formula & symmetry & case & functional & remark & result & measured \\
\hline
CaSF & C2/m & - & DFT-PBEsol & doubtful: it relaxed to a cell whose proportions differ from the given one's by over 8% & ΔH$_{f}$ -2.67 eV per atom & - \\
PtCo$_{5}$ & Cmmm & - & DFT-PBEsol & - & bulk modulus B$_{0}$ 244 GPa & - \\
PdNi$_{3}$O$_{4}$ & Fmmm & - & DFT-PBEsol & - & longitudinal wave speed c$_{L}$ in a polycrystal 6.213 km/s; aggregate shear-wave velocity V$_{S}$ 2.696 km/s; θ$_{D}$ from elastic constants 417.1 K & - \\
InAlN2 & P3m1 & at 5 GPa & DFT-HSE06 & - & theoretical energy gap 2.27 eV & Al0.5In0.5N (alloy, wurtzite, P63mc): optical gap = 2.56 eV (film, sputtered on sapphire, degenerate n-type 10^20-10^21 cm-3, Burstein-Moss shifted) \\
Al$_{5}$Ag$_{2}$ & C2/m & - & DFT (LDA) & - & density of states N(E) averaged over approximately E$_{F}$ ± 0.2 eV 0.324 states/eV per atom & - \\
AlSc$_{3}$N$_{4}$ & Pm$\bar{3}$m & - & DFT-HSE06 & - & theoretical energy gap 1.45 eV & - \\
ZnCN2 & R-3m & - & GW (G₀W₀@r²SCAN) & - & theoretical direct band gap 5.004 eV & - \\
Rh$_{2}$BaB$_{2}$ & I4/mmm & - & DFT-r2SCAN & - & volume per atom 17.5 A^3/atom & volume = 17.24 Å³/atom (diffraction) \\